Computed values

Experiment gives Se2Ti (P-3m1) a C33 of 39 GPa (trigonal, single crystal, inelastic neutron scattering), a C44 of 14.3 GPa and a C66 of 39 GPa (trigonal, single crystal, inelastic neutron scattering). Calculations on 1T-Se$_2$Ti (#164) with SCAN yield a second-order elastic constant C$_{33}$ of 26.1 GPa, a second-order elastic constant C$_{44}$ of 8.2 GPa and a second-order elastic constant C$_{66}$ of 44.0 GPa.

As measured, GeIn2Li2Se6 (Cc) has a band gap of 2.3 eV (powder). Calculations on GeIn$_2$Li$_2$Se$_6$ (#9) (at the r2SCAN+rVV10 geometry) with evGW0 yield a calculated minimum direct band gap of 2.87 eV.

In the lab, CaH2O2 (P-3m1) shows a highest zone-centre phonon of 3645 cm⁻¹ (brucite type, powder, infrared spectroscopy). With PET-OMat, harmonic, on a structure that the potential relaxed and DFT didn't, we obtain for portlandite (CaH$_2$O$_2$) (remark: without LO-TO splitting) a highest-frequency Γ mode without LO–TO splitting of 3738 cm-1.

As measured, AlC2Ti3 (P63/mmc) has a bulk modulus of 165 GPa (sound velocities). Calculations on alpha-AlC$_2$Ti$_3$ with PET-MAD, Reuss's bound at 300 K, on a structure that the potential relaxed and DFT didn't yield an incompressibility of 156 GPa.